DFT results

Within HSE06, Zn2TaN3 (P6_3mc, no. 186) is found to have a calculated E_gap of 3.57 eV. Experiment gives Zn2TaN3 (alloy, P63mc) a band gap of 2.4 eV (film, UV-Vis absorption).